{"formula": "chalcopyrite As2SnZn", "sg": "I-42d, tetragonal", "xc": "r²SCAN", "V/N [Å³/atom]": 25.3, "experimental value": "volume = 25.04 Å³/atom (diffraction)"}
{"formula": "NbSe2", "sg": "R-3m, rhombohedral", "xc": "rev-vdW-DF2", "V/N [Å³/atom]": 22.1, "experimental value": "NbSe2 (P-6m2): volume = 21.56 Å³/atom (diffraction)"}
{"formula": "CoGeSiV", "sg": "Pmm2, orthorhombic", "case": "m/n superlattice, m = 1, n = 1", "xc": "GGA-PBEsol", "V/N [Å³/atom]": 12.6}
{"formula": "LuScSe2", "sg": "P-6m2, hexagonal", "case": "m/n superlattice, m = 2, n = 2", "xc": "PET-MAD-S 1.6 (machine-learned potential)", "V/N [Å³/atom]": 21.4}
{"formula": "SiTaTi", "sg": "P4/mbm, tetragonal", "case": "m/n superlattice, m = 1, n = 1", "xc": "HSE03", "V/N [Å³/atom]": 15.6}
{"formula": "Pb5Se6Sn", "sg": "P4/mmm, tetragonal", "xc": "optPBE-vdW", "V/N [Å³/atom]": 30.1}
{"formula": "VAu2", "sg": "Immm", "xc": "SevenNet-l3i5 (machine-learned potential)", "remark": "doubtful: it relaxed to a cell whose proportions differ from the given one's by over 8%", "V/N [Å³/atom]": 16.9, "experimental value": "VAu2 (Cmcm): volume = 15.93 Å³/atom (diffraction)"}
{"formula": "AlCo2Fe", "sg": "Fm-3m, cubic", "xc": "PET-OMat-S (machine-learned potential)", "V/N [Å³/atom]": 11.5}
{"formula": "CoTaTiW", "sg": "F-43m, cubic", "xc": "r²SCAN", "V/N [Å³/atom]": 14.9}
{"formula": "Al2CdTi", "sg": "P4/mmm, tetragonal", "xc": "GGA-PBEsol", "V/N [Å³/atom]": 16.5}
{"formula": "CePtSi", "sg": "I41md, tetragonal", "xc": "HSE", "V/N [Å³/atom]": 20.2}
{"formula": "AuSn2", "sg": "Fm-3m, cubic", "xc": "vdW-DF3-opt2", "V/N [Å³/atom]": 25.7, "experimental value": "AuSn2 (Pbca): volume = 23.72 Å³/atom (diffraction)"}
{"formula": "O1-LiS2Ti", "xc": "HSE", "V/N [Å³/atom]": 15.6, "experimental value": "volume = 16.03 Å³/atom (diffraction)"}
{"formula": "AlNi2", "sg": "I4/mcm, tetragonal", "xc": "GGA-PBEsol", "V/N [Å³/atom]": 11.9}
{"formula": "AgAuTi2", "sg": "Pmm2, orthorhombic", "case": "m/n superlattice, m = 1, n = 1", "xc": "HSE", "V/N [Å³/atom]": 17.1}
{"formula": "RhTa", "sg": "Pmma, orthorhombic", "xc": "MACE-MPA-0 (machine-learned potential)", "V/N [Å³/atom]": 16.0}
{"formula": "ordered Cd0.5Hg0.5Te", "sg": "P3m1, trigonal", "case": "m/n superlattice, m = 1, n = 1", "xc": "GGA-PBEsol", "V/N [Å³/atom]": 34.4}
{"formula": "TaIr", "sg": "P4/mmm", "xc": "r²SCAN", "V/N [Å³/atom]": 15.9, "experimental value": "TaIr (Pmma): volume = 15.47 Å³/atom (diffraction)"}
{"formula": "CdI2-type Te2Zr", "xc": "rev-vdW-DF2", "V/N [Å³/atom]": 29.7}
{"formula": "FeMnZn2Zr4", "sg": "P4/mmm, tetragonal", "case": "m/n superlattice, m = 1, n = 1", "xc": "MS1", "V/N [Å³/atom]": 17.1}
{"formula": "XA-type AlFe2Ni", "xc": "PET-OMat-S (machine-learned potential)", "V/N [Å³/atom]": 11.7}
{"formula": "Mo3Nb2Ti", "sg": "Cmmm, orthorhombic", "xc": "GGA-PBEsol", "V/N [Å³/atom]": 15.9}
{"formula": "B3Nb2", "sg": "Cmcm, orthorhombic", "xc": "SevenNet-l3i5 (machine-learned potential)", "V/N [Å³/atom]": 10.2}
{"formula": "Ta3Nb3Te2", "sg": "R32", "case": "1 + 1 superlattice", "xc": "N12", "V/N [Å³/atom]": 17.7}
{"formula": "NiAs-type AlAs", "sg": "P63/mmc, hexagonal", "xc": "HSE", "V/N [Å³/atom]": 18.0, "experimental value": "AlAs (F-43m): volume = 22.67 Å³/atom (diffraction)"}
{"formula": "AgCd2Li2", "sg": "P4/n, tetragonal", "case": "m/n superlattice, m = 2, n = 2", "xc": "PET-MAD-S 1.6 (machine-learned potential)", "V/N [Å³/atom]": 17.9}
{"formula": "L12 AgPt3", "sg": "Pm-3m, cubic", "xc": "MACE-MPA-0 (machine-learned potential)", "V/N [Å³/atom]": 15.9, "experimental value": "volume = 14.83 Å³/atom (diffraction)"}
{"formula": "MoNbS4", "sg": "R3m, rhombohedral", "case": "m/n superlattice, m = 2, n = 2", "xc": "rVV10", "V/N [Å³/atom]": 19.1}
{"formula": "ordered CeCoSi0.5Ge0.5H", "sg": "P4mm, tetragonal", "case": "m/n superlattice, m = 1, n = 1", "xc": "SOGGA11", "V/N [Å³/atom]": 14.4}
{"formula": "LiPdCu6", "sg": "P4/mmm", "case": "1 + 1 superlattice", "xc": "r²SCAN", "V/N [Å³/atom]": 12.0}
{"formula": "Cu3Ni3Sn2", "sg": "P-6m2", "case": "1 + 1 superlattice", "xc": "PET-OMat-S (machine-learned potential)", "V/N [Å³/atom]": 13.6}
{"formula": "AlCo2CuGaTi", "sg": "Pmm2, orthorhombic", "case": "m/n superlattice, m = 1, n = 1", "xc": "PET-OMat-S (machine-learned potential)", "V/N [Å³/atom]": 12.8}